β-GaN / HSE06 / calculated band gap Eg 3.05 eV; vs experiment: band gap = 3.3 eV (cubic)
monoclinic FeCo2Ni3 in P2/m, +0.5% biaxial strain parallel to (001) / LDA / calculated band gap Eg 0.00 eV
trigonal MgZn2O3 in P3m1 / HSE06@PBE / calculated band gap Eg 3.10 eV; vs experiment: MgZn2O3 (alloy, P63mc): band gap = 3.99 eV (film, optical transmission)
SbSBr in Pnma / r2SCAN+D3(BJ) / calculated band gap Eg 1.91 eV; vs experiment: optical gap = 2.22 eV (optical absorption)
WMoSe2Te2 in P3m1, -2.4% uniaxial strain along [1-100] / GW (G0W0 from PBE) (remark: doubtful) / calculated band gap Eg 0.84 eV
SrMgSe2 in R-3m, -0.75% biaxial strain in the (0001) plane / HSE06@PBE / calculated band gap Eg 3.21 eV
monoclinic MnGaS2I in P2/m / r2SCAN / calculated band gap Eg 0.90 eV
hexagonal PtPdGe in P-62m / MS2 / calculated band gap Eg 0.00 eV
monoclinic ordered SnS0.5Se1.5 in C2/m, +1% biaxial strain parallel to (100) / PBEsol+D3 / calculated band gap Eg 0.36 eV
monoclinic PbGe3S4 in Pm, in the unit cell of PbGe3Se4 / PBEsol / calculated band gap Eg 1.22 eV
tetragonal HfO2 in P4_2/mnm, in the unit cell of RuO2 / r2SCAN / calculated band gap Eg 5.23 eV; vs experiment: unstrained HfO2 (phase not stated): band gap = 5.6 eV
ZnAl2O4 spinel in Fd-3m / PBEsol / calculated band gap Eg 3.98 eV
orthorhombic CuBiSCl2 in Cmcm / PBE+D3(BJ) / calculated band gap Eg 0.67 eV; vs experiment: optical gap = 1.25 eV (at an unstated temperature, by diffuse reflectance, on a polycrystalline sample)
hexagonal ordered Sn0.5Ge0.5 in P6_3mc, +2.4% biaxial strain parallel to (11-20) / LDA / calculated band gap Eg 0.00 eV
tetragonal PbO in P4/nmm, in the unit cell of SnO / LDA (VWN) / calculated band gap Eg 0.48 eV; vs experiment: unstrained PbO (tetragonal alpha-PbO, P4/nmm): band gap = 1.9 eV (optical measurement)
orthorhombic MnFe2Co4Ni5 in Pmmm, +2.4% uniaxial deformation along [001] / r2SCAN+rVV10 / calculated band gap Eg 0.00 eV
Fe4CoNi in Pm, +2.25% shear strain between [100] and [010] / PBE / calculated band gap Eg 0.00 eV
MgSiN2 in R-3m / PBEsol / calculated band gap Eg 4.27 eV; vs experiment: MgSiN2 (wurtzite-type superstructure, orthorhombic, Pna21): band gap = 5.6 eV (powder, X-ray absorption and emission spectroscopy)
tetragonal H2O in P4_2nm, +2.4% uniaxial deformation along [001] / HSE06 / calculated band gap Eg 7.56 eV; vs experiment: unstrained H2O (ice, P63/mmc): optical gap = 7.4 eV (ultraviolet absorption edge)
PbSb2Te4 in R-3m / r2SCAN+rVV10 / calculated band gap Eg 0.48 eV
tetragonal SrCa2F6 in I4/mmm, -1.5% uniaxial deformation along [100] / PBEsol / calculated band gap Eg 6.98 eV
ZrHf3O8 in P2/m / HSE06 / calculated band gap Eg 5.53 eV
rhombohedral SrHfO3 in R3m, at a pressure of 5 GPa / GW (G0W0 from PBE) / calculated band gap Eg 5.54 eV; vs experiment: SrHfO3 (cubic perovskite, Pm-3m) at ambient pressure: band gap = 6.1 eV
orthorhombic SrCa2MgSn2 in Pmn2_1 / r2SCAN (remark: doubtful: so small a gap may close between the k-points) / calculated band gap Eg 0.05 eV